formula	symmetry	case	functional	remark	result	measured
ZnSe	F-43m	on the lattice of ZnS	PBEsol	-	average electronic part of the relative permittivity 7.220	unstrained ZnSe (zinc blende, F-43m): electronic permittivity = 5.75
cubic rubidium bromide	Pm-3m	-	PBEsol	-	average electronic part of the relative permittivity 2.998; directionally averaged long-wavelength refractive index 1.731; optical anisotropy Δn (ne − no) 0.000	RbBr (Fm-3m): refractive index = 1.53 (at 1550 nm); RbBr (phase not stated): electronic permittivity = 2.34 (squared refractive index extrapolated from visible to infinite wavelength)
rhombohedral Cu3TeS3Cl	R3m	-	PBE	doubtful	average electronic part of the relative permittivity 10.13; directionally averaged long-wavelength refractive index 3.182	-
NaCl-type rubidium chloride	-	-	r2SCAN	-	average electronic part of the relative permittivity 2.243; directionally averaged long-wavelength refractive index 1.498; optical anisotropy Δn (ne − no) 0.000	electronic permittivity = 2.19 (NaCl structure, square of refractive index), refractive index = 1.493 (β, at 589 nm)
rhombohedral BeHgS2	R3m	-	PBE	doubtful	average electronic part of the relative permittivity 7.693; directionally averaged long-wavelength refractive index 2.774	-
cubic cesium sodium indium chloride	Fm-3m	+1.6% biaxial strain in the (001) plane	PBEsol	-	average electronic part of the relative permittivity 2.931; directionally averaged long-wavelength refractive index 1.712; optical anisotropy Δn (ne − no) -0.002	-
chalcopyrite ZnSiAs2	I-42d	-3% biaxial strain in the (100) plane, other dimensions held	PBEsol	doubtful	average electronic part of the relative permittivity 12.46; directionally averaged long-wavelength refractive index 3.529	unstrained ZnSiAs2 (I-42d): electronic permittivity = 10.475 (along c); unstrained ZnSiAs2 (chalcopyrite, I-42d): refractive index = 3.19 (at 10600 nm)
rock salt magnesium sulfide	Fm-3m	+2.25% biaxial strain in the (111) plane	PBEsol	-	average electronic part of the relative permittivity 5.491; directionally averaged long-wavelength refractive index 2.343; optical anisotropy Δn (ne − no) -0.013	unstrained MgS (halite structure, Fm-3m): refractive index = 2.27 (at 589 nm); unstrained MgS (rock-salt, Fm-3m): electronic permittivity = 5.11
monoclinic In2AlP2As	Cm	+1% uniaxial strain along [010]	PBEsol	doubtful	average electronic part of the relative permittivity 11.13; directionally averaged long-wavelength refractive index 3.336	-
Sc3InN4	Pm-3m	-0.8% biaxial strain in the (001) plane	PBE	doubtful	average electronic part of the relative permittivity 11.87; directionally averaged long-wavelength refractive index 3.446	-
CuZn2GaS4	I-42m	-1% uniaxial strain along [001]	PBEsol	doubtful	average electronic part of the relative permittivity 7.253; directionally averaged long-wavelength refractive index 2.693	-
tetragonal BST50	P4/mmm	-	PBEsol	-	average electronic part of the relative permittivity 6.580; directionally averaged long-wavelength refractive index 2.565	Ba0.5Sr0.5TiO3 (alloy, Pm-3m): electronic permittivity = 5.48 (298 K, square of refractive index, film deposited at 50% OMR, refractive index squared), refractive index = 2.45 (film, at 470 nm, 298 K)
trigonal MgCdTe2	P3m1	-	PBEsol	doubtful	average electronic part of the relative permittivity 6.927; directionally averaged long-wavelength refractive index 2.632	-
hexagonal lanthanum oxide	P6/mmm	-2% biaxial strain in the (0001) plane	LDA	-	average electronic part of the relative permittivity 3.765; directionally averaged long-wavelength refractive index 1.940	unstrained La2O3 (P-3m1): electronic permittivity = 4 (from refractive index squared), refractive index = 2.03 (at 589 nm)
hexagonal SnSiC2	P6_3mc	-1.5% uniaxial strain along [0001]	PBEsol	-	average electronic part of the relative permittivity 8.351	-
hexagonal HfSiC2	P6_3mc	+0.5% biaxial strain in the (0001) plane	PBE	doubtful	average electronic part of the relative permittivity 11.59; directionally averaged long-wavelength refractive index 3.404	-
cubic BaTiO3	Pm-3m	-	PBEsol	-	average electronic part of the relative permittivity 6.788; directionally averaged long-wavelength refractive index 2.606; optical anisotropy Δn (ne − no) 0.000	refractive index = 2.4 (cubic perovskite, single crystal, paraelectric phase); BaTiO3 (P4mm): electronic permittivity = 5.76 (approximate, square of visible refractive index 2.4), size of the birefringence = 0.056 (single crystal, at 546 nm, 298 K)
cubic strontium titanate	-	-	LDA	-	average electronic part of the relative permittivity 6.391	electronic permittivity = 5.1 (cubic perovskite, single crystal, ellipsometry)
Al2PAs	P-4m2	+2% uniaxial strain along [110], other dimensions held	PBEsol	doubtful	average electronic part of the relative permittivity 8.997	-
trigonal YScInN3	P3m1	-1.5% biaxial strain in the (0001) plane	r2SCAN	-	average electronic part of the relative permittivity 8.219	-
orthorhombic CsAuTe	Pmma	-3.6% biaxial strain in the (001) plane	PBEsol	doubtful	average electronic part of the relative permittivity 7.564; directionally averaged long-wavelength refractive index 2.750	-
zinc blende cadmium sulfide	-	-	r2SCAN+D4	-	average electronic part of the relative permittivity 5.488; directionally averaged long-wavelength refractive index 2.343; optical anisotropy Δn (ne − no) 0.000	electronic permittivity = 5.27 (zincblende), refractive index = 2.5 (hawleyite, at 589 nm); CdS (hexagonal, P63mc): size of the birefringence = 0.023 (at 589 nm)
zinc blende gallium nitride	-	-2.4% biaxial strain in the (001) plane	r2SCAN	-	average electronic part of the relative permittivity 5.411	unstrained GaN (zinc blende, F-43m): electronic permittivity = 5.35 (single crystal, 300 K)
wurtzite indium phosphide	-	+2% uniaxial strain along [0001]	r2SCAN	doubtful	average electronic part of the relative permittivity 9.527	unstrained InP (F-43m): electronic permittivity = 9.6 (300 K)
trigonal CdHgZn2S4	P3m1	-1% biaxial strain in the (0001) plane	PBE	doubtful	average electronic part of the relative permittivity 7.208; directionally averaged long-wavelength refractive index 2.685	-
rock salt sodium fluoride	-	-	PBEsol	-	average electronic part of the relative permittivity 1.893; directionally averaged long-wavelength refractive index 1.376; optical anisotropy Δn (ne − no) 0.000	electronic permittivity = 1.74, refractive index = 1.33 (mean index)
trigonal lutetium fluoride	P-3m1	at 8 GPa	PBE+D3	-	average electronic part of the relative permittivity 2.420; directionally averaged long-wavelength refractive index 1.556; optical anisotropy Δn (ne − no) 0.010	LuF3 (Pnma) at ambient pressure: electronic permittivity = 2.453 (along c, 295 K, polarized infrared reflectance), refractive index = 1.525 (at 589 nm)
cotunnite-type lead fluoride	-	-	PBEsol	-	average electronic part of the relative permittivity 3.705; directionally averaged long-wavelength refractive index 1.925	refractive index = 1.83 (orthorhombic, powder, average index); PbF2 (phase not stated): electronic permittivity = 3.08
trigonal mercury selenide	P3_221	-	PBE	doubtful	average electronic part of the relative permittivity 8.638	HgSe (cubic, F-43m): electronic permittivity = 11
3C-silicon carbide	F-43m	-	PBEsol+D3(BJ)	-	average electronic part of the relative permittivity 6.997; directionally averaged long-wavelength refractive index 2.645; optical anisotropy Δn (ne − no) 0.000	electronic permittivity = 6.52 (3C, index squared extrapolated to zero photon energy, refractive index extrapolation), refractive index = 2.65 (cubic, at 589 nm); SiC (phase not stated): size of the birefringence = 0.043 (visible)
ZrGeO4	Cmmm	-	PBE	doubtful	average electronic part of the relative permittivity 4.970; directionally averaged long-wavelength refractive index 2.229	-
CdZnTe2	P-4m2	-1.6% uniaxial strain along [001]	PBE	doubtful	average electronic part of the relative permittivity 9.534; directionally averaged long-wavelength refractive index 3.088	-